{"compound": "Sr₂Fe₂OSe₂F₂ (100) surface", "space_group": "I4/mmm, tetragonal", "system": "6.0 Å thick", "method": "HSEsol", "remark": "doubtful: the result may owe much to the strain of another method's geometry", "work function [eV]": 3.8}
{"compound": "Hf₂Ti₄In₂C (hafnium titanium indium carbide)", "space_group": "I4/mmm, tetragonal", "system": "(101)-oriented surface, 4.9 Å thick", "method": "r²SCAN+SOC", "work function [eV]": 3.9}
{"compound": "Ge₂SiN₄", "space_group": "I4̄2d, tetragonal", "system": "aluminum substitutional on germanium (Al_Ge), doped with 25% aluminum", "method": "LDA", "remark": "doubtful: the moment doesn't fit the electron count, so bands are partly filled on this k-mesh", "net spin moment of the cell [μB]": 0.604, "largest spin moment on one atom [μB]": 0.032}
{"compound": "Ir-Sn compound Ir₃Sn₄", "system": "(101̄1)-oriented slab, ~7 Å thick, outermost Sn replaced by Ge", "method": "GGA-PBEsol", "mean distance to the nearest neighbour [Å]": 2.579, "height between the outermost atoms [Å]": 4.741, "distance from a replaced site to the nearest atom of the rest of the film [Å]": 2.498}
{"compound": "HfZr2N3", "space_group": "P21/m", "method": "HSE06", "volume [Å³/atom]": 12}
{"compound": "Ru3Co2Ni", "space_group": "P3m1", "system": "(11-20) surface, 6.6 Å film", "method": "r²SCAN", "net magnetic moment [μB/atom]": 1.0}
{"compound": "Hf₂WSi₃C₆", "space_group": "P3m1, trigonal", "system": "neutral carbon-on-silicon antisite defect (C_Si) (site 2 of 3), calculated in a cell of 36 atoms", "method": "TASK", "density of states within about 0.4 eV of the Fermi level [states/eV per atom]": 0.166}
{"compound": "NbRuGe (niobium ruthenium germanide)", "space_group": "P6̄m2, hexagonal", "system": "neutral ruthenium-on-germanium antisite defect (Ru_Ge), calculated in a cell of 36 atoms", "method": "vdW-DF3-opt2", "density of states within about 0.4 eV of the Fermi level [states/eV per atom]": 0.670}
{"compound": "Hf₂Zr₃C₂N₃", "space_group": "Cm, monoclinic", "system": "neutral vacant zirconium site (Va_Zr) (next to 3 C and 3 N), calculated in a cell of 30 atoms", "method": "r²SCAN", "mean outward shift of the defect site's first shell of neighbours [Å]": 0.134, "largest shift of a host atom [Å]": 0.147}
{"compound": "K3InP2", "space_group": "C2/c", "method": "LDA", "theoretical widest gap near the Fermi level [eV]": 0.645, "theoretical gap between filled and empty levels [eV]": 0.645}
{"compound": "Ba₂TaRuO₆ (barium tantalum ruthenium oxide)", "space_group": "P4/mmm, tetragonal", "system": "neutral hydrogen interstitial (Hᵢ), calculated in a cell of 30 atoms", "method": "r²SCAN", "density of states within about 0.4 eV of the Fermi level [states/eV per atom]": 0.107, "spin polarisation near the Fermi level [%]": -56.58, "net spin moment of the cell [μB]": 2, "largest spin moment on one atom [μB]": 0.715}
{"compound": "La-Cu compound LaCu₃", "space_group": "P6₃/mmc, hexagonal", "method": "r²SCAN+SOC", "volume [Å³/atom]": 19}
{"compound": "ordered Hf₀.₇₅Zr₀.₂₅N", "space_group": "C2/c, monoclinic", "method": "PET-OMat-S (machine-learned potential)", "bulk modulus [GPa]": 249}
{"compound": "Ir₂PtNiSi₄ (iridium platinum nickel silicide)", "space_group": "Amm2, orthorhombic", "method": "PET-OMat-S (machine-learned potential)", "volume [Å³/atom]": 14}
{"compound": "BaSrUNiO₆", "space_group": "F4̄3m, cubic", "method": "PET-OMat-S (machine-learned potential)", "remark": "doubtful: the cell and its end members may not have kept one structure", "energy of mixing from Ba2UNiO6 and Sr2UNiO6 in the Fm-3m structure [meV/atom]": 4.619}
{"compound": "Zr₄C₂SbS", "space_group": "P6̄m2, hexagonal", "system": "neutral vacant zirconium site (Va_Zr) (site 2 of 2), calculated in a cell of 32 atoms", "method": "mBEEF", "density of states within about 0.4 eV of the Fermi level [states/eV per atom]": 0.361}
{"compound": "Pt-Ni compound Pt₂Ni", "space_group": "I4₁/amd, tetragonal", "method": "vdW-DF-C09", "remark": "doubtful: it includes the strain energy of another functional's geometry", "formation energy [eV/atom]": 0.0}
{"compound": "Ta3W2Mo2P7", "space_group": "P3m1", "system": "Ti substituting for W (site 1 of 2), 1 in 6", "method": "mBEEF", "density of states within about 0.4 eV of the Fermi level [states/eV per atom]": 0.357}
{"compound": "CaPuO₄ (calcium plutonium oxide)", "space_group": "R3̄m, rhombohedral", "system": "neutral calcium-on-plutonium antisite defect (Ca_Pu), 24-atom supercell, elemental reference states", "method": "OFR2", "remark": "doubtful: it includes the strain energy of another functional's geometry", "formation energy [eV]": 6.6}
{"compound": "GeHfO₃ (112̄0) surface", "space_group": "R3m, rhombohedral", "system": "8.6 Å thick", "method": "GGA-PBEsol", "electron affinity [eV]": 2.7}
{"compound": "Ir-Co compound Ir₃Co₄", "space_group": "R3̄m, rhombohedral", "system": "(112̄0)-oriented surface, 6.6 Å thick", "method": "r²SCAN", "largest spin moment on one atom [μB]": 2.175}
{"compound": "spinel CdAl₂O₄", "method": "r²SCAN", "formation energy [eV/atom]": -2.7, "experiment": "formation enthalpy -1917 kJ/mol, or -2.838 eV/atom (298 K, Kubaschewski's thermochemical tables)"}
{"compound": "double perovskite Ba₂CdWO₆", "system": "mercury substitutional on cadmium (Hg_Cd), 1 out of 4", "method": "TM", "remark": "doubtful: it includes the strain energy of another functional's geometry", "substitution energy [eV]": 2.3}
{"compound": "Ru-Pb compound RuPb₂", "space_group": "P4₂/mnm, tetragonal", "method": "SOGGA", "density of states within about 0.4 eV of the Fermi level [states/eV per atom]": 0.511}